Calculated properties

With MACE-MPA-0 (machine-learned potential), we obtain for Sc3AlN (space group P63/mmc, #194) a Voigt–Reuss–Hill shear modulus of 43.07 GPa, a Young's modulus (Voigt–Reuss–Hill average) of 108.2 GPa, a stiffness matrix element C11 of 166.2 GPa, a stiffness matrix element C12 of 39.46 GPa, a stiffness matrix element C13 of 14.74 GPa and a stiffness matrix element C33 of 197.0 GPa. When Sc3AlN (cubic, Pm-3m) is measured, the Young's modulus is 249 GPa.
Calculations on Ta3Ga (space group Pm-3n, #223) with SevenNet-0 (machine-learned potential) yield a Voigt–Reuss–Hill shear modulus of 48.16 GPa, a Young's modulus (Voigt–Reuss–Hill average) of 133.3 GPa, a stiffness matrix element C11 of 259.5 GPa, a stiffness matrix element C12 of 158.3 GPa, a stiffness matrix element C44 of 46.59 GPa and a Poisson's ratio (Voigt–Reuss–Hill average) of 0.384.
Calculations on Zn5Hg3S8 (space group P3m1, #156) with PET-OMat-S (machine-learned potential) yield a Voigt–Reuss–Hill shear modulus of 24.32 GPa, a Young's modulus (Voigt–Reuss–Hill average) of 64.14 GPa, a stiffness matrix element C11 of 87.07 GPa, a stiffness matrix element C12 of 42.77 GPa, a stiffness matrix element C13 of 38.72 GPa and a stiffness matrix element C33 of 120.3 GPa.
Calculations on ZrAu2Al (space group P63/mmc) with EAM (force field) yield a Voigt–Reuss–Hill shear modulus of 13.76 GPa, a Young's modulus (Voigt–Reuss–Hill average) of 39.40 GPa, a stiffness matrix element C11 of 105.3 GPa, a stiffness matrix element C12 of 92.52 GPa, a stiffness matrix element C13 of 76.61 GPa and a stiffness matrix element C33 of 172.1 GPa.
Calculations on Ge2Al3GaO8 (space group P1) with DFT-PBEsol yield a Voigt–Reuss–Hill shear modulus of 28.17 GPa, a Young's modulus (Voigt–Reuss–Hill average) of 71.07 GPa, a highest Γ-point phonon frequency of the simulation cell of 975.6 1/cm, an alloy formation enthalpy from the Ama2 parent compounds GeGa2O4 and GeAl2O4 of 2.097 meV/atom, a Poisson's ratio (Voigt–Reuss–Hill average) of 0.261 and a vL (polycrystal) of 4.915 km s⁻¹.
With MACE-MPA-0 (machine-learned potential), we obtain for Ag2SnGeAs2 (space group P1, #1) a Voigt–Reuss–Hill shear modulus of 7.05 GPa, a Young's modulus (Voigt–Reuss–Hill average) of 19.64 GPa, a Poisson's ratio (Voigt–Reuss–Hill average) of 0.393, a vL (polycrystal) of 2.468 km s⁻¹, a polycrystalline transverse sound velocity of 1.038 km s⁻¹ and a Debye temperature from elastic constants of 121.9 K.
With PET-MAD-S 1.6 (machine-learned potential), we obtain for CsAgSe (space group P4/nmm, #129) a Voigt–Reuss–Hill shear modulus of 11.00 GPa, a Young's modulus (Voigt–Reuss–Hill average) of 28.42 GPa, a stiffness matrix element C11 of 40.54 GPa, a stiffness matrix element C12 of 10.16 GPa, a stiffness matrix element C13 of 17.78 GPa and a stiffness matrix element C33 of 31.78 GPa.
With DFT-PBEsol, we obtain for CdHe2HfF6 (space group Fm-3m, #225) a Voigt–Reuss–Hill shear modulus of 24.11 GPa, a Young's modulus (Voigt–Reuss–Hill average) of 65.35 GPa, a stiffness matrix element C11 of 169.8 GPa, a stiffness matrix element C12 of 28.20 GPa and a stiffness matrix element C44 of 9.32 GPa.
Calculations on Ti3Ir (space group Fm-3m, #225) with MACE-MPA-0 (machine-learned potential) yield a Voigt–Reuss–Hill shear modulus of 44.81 GPa, a Young's modulus (Voigt–Reuss–Hill average) of 124.4 GPa, a stiffness matrix element C11 of 293.1 GPa, a stiffness matrix element C12 of 131.1 GPa, a stiffness matrix element C44 of 29.47 GPa and a Poisson's ratio (Voigt–Reuss–Hill average) of 0.388.
With PET-OMat-S (machine-learned potential), we obtain for CdHg2ZnTe4 (space group P-4m2) a Voigt–Reuss–Hill shear modulus of 15.57 GPa, a Young's modulus (Voigt–Reuss–Hill average) of 40.66 GPa, a stiffness matrix element C11 of 60.10 GPa, a stiffness matrix element C12 of 15.54 GPa, a stiffness matrix element C13 of 28.92 GPa and a stiffness matrix element C33 of 46.73 GPa.
With MACE-MPA-0 (machine-learned potential), we obtain for Sn4Te5 (space group I4/m, #87) a Voigt–Reuss–Hill shear modulus of 14.50 GPa, a Young's modulus (Voigt–Reuss–Hill average) of 36.86 GPa, a stiffness matrix element C11 of 52.68 GPa, a stiffness matrix element C12 of 11.85 GPa, a stiffness matrix element C13 of 10.16 GPa and a stiffness matrix element C33 of 73.87 GPa.
With PET-MAD-S 1.6 (machine-learned potential), we obtain for CaHe2ZrF6 (space group Fm-3m, #225) a Voigt–Reuss–Hill shear modulus of 15.69 GPa, a Young's modulus (Voigt–Reuss–Hill average) of 42.81 GPa, a stiffness matrix element C11 of 135.0 GPa, a stiffness matrix element C12 of 11.48 GPa, a stiffness matrix element C44 of 3.01 GPa and a Poisson's ratio (Voigt–Reuss–Hill average) of 0.364.
With HSE12s, we obtain for InGaAsBi (space group P3m1, #156) a Voigt–Reuss–Hill shear modulus of 27.86 GPa, a Young's modulus (Voigt–Reuss–Hill average) of 70.61 GPa, a stiffness matrix element C11 of 91.54 GPa, a stiffness matrix element C12 of 35.44 GPa, a stiffness matrix element C13 of 22.97 GPa and a stiffness matrix element C33 of 109.5 GPa.
Calculations on FrOsF6 (space group R-3m, #166) with DFT-PBEsol yield a Voigt–Reuss–Hill shear modulus of 5.11 GPa, a Young's modulus (Voigt–Reuss–Hill average) of 13.47 GPa, a stiffness matrix element C11 of 22.87 GPa, a stiffness matrix element C12 of 9.37 GPa, a stiffness matrix element C13 of 5.38 GPa and a stiffness matrix element C33 of 24.89 GPa.
Calculations on Ba2Cu2CoO2Se2 (space group I4/mmm, #139) with DFT-r2SCAN (remark: doubtful) yield a Voigt–Reuss–Hill shear modulus of 21.51 GPa, a Young's modulus (Voigt–Reuss–Hill average) of 58.61 GPa, a stiffness matrix element C11 of 128.2 GPa, a stiffness matrix element C12 of 32.69 GPa, a stiffness matrix element C13 of 56.20 GPa and a stiffness matrix element C33 of 94.36 GPa.
With SevenNet-l3i5 (machine-learned potential), we obtain for MgPdO3 (space group P6322, #182) a Voigt–Reuss–Hill shear modulus of 45.01 GPa, a Young's modulus (Voigt–Reuss–Hill average) of 117.6 GPa, a stiffness matrix element C11 of 149.4 GPa, a stiffness matrix element C12 of 70.13 GPa, a stiffness matrix element C13 of 45.60 GPa and a stiffness matrix element C33 of 320.7 GPa.
With DFT-r2SCAN, we obtain for HfSnO4 (space group Cmmm, #65) a Voigt–Reuss–Hill shear modulus of 105.2 GPa, a Young's modulus (Voigt–Reuss–Hill average) of 272.3 GPa, a Poisson's ratio (Voigt–Reuss–Hill average) of 0.294, a vL (polycrystal) of 6.662 km s⁻¹ and a polycrystalline transverse sound velocity of 3.598 km s⁻¹.
With DFT-PBEsol, we obtain for YVO4 (space group I41/amd, #141) a Voigt–Reuss–Hill shear modulus of 50.58 GPa, a Young's modulus (Voigt–Reuss–Hill average) of 135.2 GPa, a stiffness matrix element C11 of 247.2 GPa, a stiffness matrix element C12 of 50.54 GPa and a stiffness matrix element C13 of 87.43 GPa. When it is measured, the Young's modulus is 133 GPa, the C11 is 244.5 GPa (zircon, 300 K, ultrasonic), the C12 is 48.9 GPa and the C13 is 81.2 GPa.
With SevenNet-0 (machine-learned potential), we obtain for CaB2Se4 (space group Cccm, #66) a Voigt–Reuss–Hill shear modulus of 17.02 GPa, a Young's modulus (Voigt–Reuss–Hill average) of 43.80 GPa, a Poisson's ratio (Voigt–Reuss–Hill average) of 0.287, a vL (polycrystal) of 3.685 km s⁻¹, a polycrystalline transverse sound velocity of 2.015 km s⁻¹ and a Debye temperature from elastic constants of 241.1 K.
With GFN1-xTB (tight binding), we obtain for In2Al3P4As (space group R3m, #160) a Voigt–Reuss–Hill shear modulus of 25.49 GPa, a Young's modulus (Voigt–Reuss–Hill average) of 67.83 GPa, a stiffness matrix element C11 of 101.8 GPa, a stiffness matrix element C12 of 49.29 GPa, a stiffness matrix element C13 of 43.30 GPa and a stiffness matrix element C33 of 125.9 GPa.
Calculations on SrAuGa2Sn (space group Imm2) with SevenNet-l3i5 (machine-learned potential) yield a Voigt–Reuss–Hill shear modulus of 11.82 GPa, a Young's modulus (Voigt–Reuss–Hill average) of 33.04 GPa, a Poisson's ratio (Voigt–Reuss–Hill average) of 0.397, a vL (polycrystal) of 3.033 km s⁻¹, a polycrystalline transverse sound velocity of 1.252 km s⁻¹ and a Debye temperature from elastic constants of 146.4 K.
Calculations on Ti6NbV2Zn3 (space group Cmmm, #65) with SevenNet-l3i5 (machine-learned potential) yield a Voigt–Reuss–Hill shear modulus of 29.04 GPa, a Young's modulus (Voigt–Reuss–Hill average) of 80.85 GPa, a highest Γ-point phonon frequency of the simulation cell of 224.8 1/cm, an alloy formation enthalpy from the P4/mmm parent compounds Ti2VZn and Ti2NbZn of 21.99 meV/atom, a Poisson's ratio (Voigt–Reuss–Hill average) of 0.392 and a vL (polycrystal) of 5.252 km s⁻¹.
Calculations on B8As7P (space group P3m1) with PET-MAD-S 1.6 (machine-learned potential) yield a Voigt–Reuss–Hill shear modulus of 123.7 GPa, a Young's modulus (Voigt–Reuss–Hill average) of 284.4 GPa, a highest Γ-point phonon frequency of the simulation cell of 738.6 1/cm, an alloy formation enthalpy from the P63mc parent compounds BP and BAs of 8.003 meV/atom, a Poisson's ratio (Voigt–Reuss–Hill average) of 0.150 and a Vickers hardness HV from an empirical formula of 18.68 GPa.
With PET-OMAD-S (machine-learned potential), we obtain for K4CdBi2 (space group R-3m) a Voigt–Reuss–Hill shear modulus of 5.17 GPa, a Young's modulus (Voigt–Reuss–Hill average) of 13.39 GPa, a stiffness matrix element C11 of 19.87 GPa, a stiffness matrix element C12 of 5.98 GPa, a stiffness matrix element C13 of 5.54 GPa and a stiffness matrix element C33 of 23.78 GPa.